Computed values

LiLuTe2 in P-3m1 was studied in r²SCAN+rVV10, where its calculated band gap Eg equals 1.28 eV.
ScZr2Se4 in Cmmm was studied in r²SCAN, from the optical spectrum, where its intraband plasma frequency equals 4.78 eV.
Within Boltzmann equation in r²SCAN, zircon-type NbBO4 (temperature: 300) is found to have a κl,avg at T = 300 K (r²SCAN) of 38.3 W/mK.
CsRbCl2 in Fm-3m was studied in Pollmann-Büttner model on r²SCAN+rVV10, with the ions' screening, where its phonon-screened direct-exciton binding energy Eb equals 0.3586 eV and its direct exciton radius including ionic screening equals 5.1 Å.
Li2Sc2Zr2Pt5 in I4/mmm was studied in r2SCAN meta-GGA, where its calculated density equals 11.01 g/cm3, its energy relative to competing phases equals 57 meV per atom, its atomization energy per atom equals 5.65 eV/atom and its DOS at the Fermi level equals 0.50 per eV per atom.
Within linear response in PBEsol, La2NiPt in Amm2 is found to have an electron-phonon coupling constant λ of 0.49.
ErAg2In in Fm-3m was studied in r2SCAN meta-GGA, where its cell volume per atom equals 20.5 Å³ per atom. In the lab, it shows a volume of 20.37 Å³/atom (diffraction).
Within r2SCAN meta-GGA, barium diazide in R-3m is found to have a calculated band gap Eg of 4.23 eV.
Within r²SCAN, averaged at 300 K, tetragonal CsAgCl2 is found to have a direction-averaged hole mass of 1.67 m_0.
NaBiTe2 in R-3m was studied in HSE06 hybrid DFT, where its calculated smallest valence-to-conduction band separation at the same k-point equals 1.90 eV, its calculated density equals 6.17 g/cm3 and its energy relative to competing phases equals -49 meV per atom.
Li2ZrSi2 in I4/mmm was studied in DFT (PBE), where its net spin moment equals 0.00 μ_B/atom.
NaAlGeSe4 in I222 was studied in r2SCAN meta-GGA, where its ε_inf equals 5.18.